Computed values

Zr$_2$CuRh (No. 65), SL with (m, n) = (2, 2) | BEEF-vdW (remark: doubtful) | average volume per atom 18 Å3/atom
TaSi$_2$ (No. 70) | SOGGA | average volume per atom 14 Å3/atom; vs lab value: TaSi2 (P6422): volume 14.47 Å³/atom (diffraction)
Hg$_2$ZnCdS$_4$ (No. 6), SL with (m, n) = (2, 2) | r2SCAN meta-GGA | average volume per atom 24 Å3/atom
AgGa$_3$AsPSe$_2$ (No. 6), SL with (m, n) = (2, 2) | PET-MAD-S 1.6 (machine-learned potential) | average volume per atom 23 Å3/atom
PbSn$_2$S$_2$Se (No. 36) | r2SCAN meta-GGA | average volume per atom 28 Å3/atom
In8TeSeS2 (Pmm2), 2 + 2 superlattice | HSE12s | average volume per atom 27 Å3/atom
MnCrB$_2$ (No. 119), SL with (m, n) = (1, 1) | DFT (PBEsol) | average volume per atom 8 Å3/atom
Fe$_2$Co$_4$AlGa (No. 123), SL with (m, n) = (1, 1) | r2SCAN meta-GGA | average volume per atom 11 Å3/atom